Computed values

Within r2SCAN+rVV10, the sodium tantalum telluride NaTaTe2 (#194) is found to have an average volume per atom of 24.8 Å3/atom. CsSb4O6Cl (#191) was studied in vdW-DF3-opt2, where its average volume per atom equals 23.1 Å3/atom. BaInGeH (#186) was studied in r2SCAN+rVV10, where its average volume per atom equals 24.7 Å3/atom. Within DFT (r2SCAN), the sodium barium silver hydride Na2BaAgH5 (#140) is found to have an average volume per atom of 14.6 Å3/atom. the cesium lutetium selenide CsLuSe2 (#194) was studied in r2SCAN+rVV10, where its average volume per atom equals 30.7 Å3/atom. rock-salt SrO (Fm-3m) was studied in DFT-LDA, where its average volume per atom equals 16.2 Å3/atom. Experiment gives it a volume of 17.19 Å³/atom (298 K, diffraction). Within DFT (PBE), ZrSiTe (#63) is found to have an average volume per atom of 25.3 Å3/atom. Experiment gives ZrSiTe (P4/nmm) a volume of 21.58 Å³/atom (diffraction). Within r2SCAN+rVV10, TaOF3 (#63) is found to have an average volume per atom of 12.8 Å3/atom. BeSiAsI (#164) was studied in HSE06+D3, where its average volume per atom equals 22.9 Å3/atom. In3Te2Se2 (#164) was studied in optB86b-vdW, where its average volume per atom equals 32.2 Å3/atom. intermetallic Li2Zn (#139) was studied in DFT (PBE), where its average volume per atom equals 16.0 Å3/atom. LiNiIn2 (Fm-3m) was studied in r2SCAN+rVV10, where its average volume per atom equals 15.8 Å3/atom. Within DFT (r2SCAN), NbGeSb (#129) is found to have an average volume per atom of 19.1 Å3/atom. Within r2SCAN+rVV10, ThRu3B2 (P6/mmm) is found to have an average volume per atom of 13.4 Å3/atom. Measurements on it find a volume of 13.54 Å³/atom (diffraction). the neptunium plutonium oxide NpPuO6 (#2) was studied in DFT (r2SCAN), where its average volume per atom equals 17.7 Å3/atom. Within r2SCAN+rVV10, intermetallic ThTlPb4 (#123) is found to have an average volume per atom of 29.6 Å3/atom.